Simulation summary

| compound | space group | system | method | remark | result | observed |
|---|---|---|---|---|---|---|
| H6VO3F3 | R3m | at 1.5 GPa | r²SCANh | - | highest spin magnetic moment among all atomic sites 1.868 Bohr magnetons | - |
| BaAgInGa2 | Imm2 | - | WC | - | near-Fermi-level density of states (DOS, window half-width ≈ 0.2 eV) 0.406 states/eV per atom | - |
| Mg2Hg2ZnTe5 | R3m | - | HSE | - | volume 33.4 Å^3/atom | - |
| InGa2AlSb4 | Fmm2 | - | SevenNet-l3i5+D3(BJ) (machine-learned potential) | - | energy difference ΔE with respect to the I-4 ordered configuration 0.548 meV/atom | - |
| Sr4Zr4O11 | Amm2 | - | WC | doubtful: the gap is so narrow that the bands may be crossed or inverted | theoretical smallest direct gap 0.287 eV | - |
| Cd3PbSe4 | Pm-3m | on the lattice of Cd3PbS4 | LDA | - | near-Fermi-level density of states (DOS, window half-width ≈ 0.2 eV) 0.145 states/eV per atom; isotropic shear modulus μ (Hill approximation) 42.72 GPa; Hill-averaged Young's modulus 115.1 GPa; single-crystal elastic constant C11 256.2 GPa; single-crystal elastic constant C12 60.99 GPa; single-crystal elastic constant C44 22.70 GPa | - |
| Mn2SnSe4 | I-42m | - | GGA-PBEsol | without LO-TO splitting | highest Γ-point phonon frequency 245 cm⁻¹ | - |
| HfV2N2 | Immm | - | PBEsol+DMFT | - | largest lasting magnetic moment of any d shell in the paramagnetic regime 0.239 Bohr magnetons; largest instantaneous d-electron local moment 1.794 Bohr magnetons; mass enhancement m*/m 1.316 | - |
| Mg2MoO5 | Cmcm | - | r²SCAN | - | strong optical absorption onset E_onset at 10 μm⁻¹ 3.112 eV; reflectance at 589 nm 17.95 %; index of refraction n for 589 nm light 2.470; imaginary part of the refractive index at 589 nm 0.000; index of refraction n for 193 nm light 1.382; imaginary part of the refractive index at 193 nm 0.597 | - |
| LiInGa4Se8 | P-42m | - | GGA-PBEsol | - | compression modulus 34 GPa | - |
| CdGa2 | I4/mmm | using the InGa2 cell parameters | HSE | doubtful: it relaxed to a cell whose proportions differ from the given one's by over 8% | single-crystal elastic constant C13 36.52 GPa; single-crystal elastic constant C33 60.22 GPa; single-crystal elastic constant C44 3.94 GPa; νH 0.423; polycrystalline P-wave velocity 2.551 km/s; aggregate shear-wave velocity VS 0.930 km/s | - |
| LuPd3B | Pm-3m | - | r²SCAN | - | volume 15.4 Å^3/atom | volume = 13.68 Å³/atom (diffraction) |
| FePt6Ag | P4/mmm | - | rMS-RPBEl | - | magnetic moment per atom 0.57 μ_B/atom | - |
| AgBi3O6 | P2/m | using the CuBi3O6 cell parameters | MGGAC | - | theoretical energy band gap 0.80 eV | - |
| La3NOS2 | C2/m | - | MACE-MPA-0+D3(BJ) (machine-learned potential) | - | isotropic shear modulus μ (Hill approximation) 36.91 GPa; Hill-averaged Young's modulus 93.87 GPa; νH 0.272; polycrystalline P-wave velocity 4.664 km/s; aggregate shear-wave velocity VS 2.612 km/s; Debye temperature (elastic) 307.1 K | - |
| PtNb2S6 | C2/m | - | r²SCAN+D3(BJ) | - | length of lattice vector a 11.84 Å; b-axis lattice constant 3.271 Å; c-axis length 9.916 Å; crystal density 5.506 g/cm3; ⟨dNN⟩ 2.396 Å; lattice angle β of the conventional cell 115.8 deg | - |
| RhPt7 | Fm-3m | - | PET-OMat-S (machine-learned potential) | - | volume 15.4 Å^3/atom | - |
| MgS | Cmcm | - | rev-vdW-DF2 | - | effective mass of electrons 0.52 m_0 | - |
| VInF3 | Pm-3m | - | r²SCAN | - | length of lattice vector a 4.179 Å; crystal density 5.069 g/cm3; ⟨dNN⟩ 2.262 Å | - |
| Zr3Ti3C2N4 | Pmm2 | - | rVV10 | - | theoretical energy band gap 0.00 eV | - |
| V2Cu | Fmmm | biaxially strained by +0.8% in the (001) plane | TPSS | - | theoretical energy band gap 0.00 eV | - |
| Ba2IrCuAl4 | Amm2 | - | PET-OMat-S (machine-learned potential) | - | compression modulus 50 GPa | - |
| BeCN2 | I-42d | - | GGA-PBEsol | - | compression modulus 108 GPa | - |
| TiCu2 | Cmcm | +1.5% [001] uniaxial strain | HSE | - | volume 13.4 Å^3/atom | - |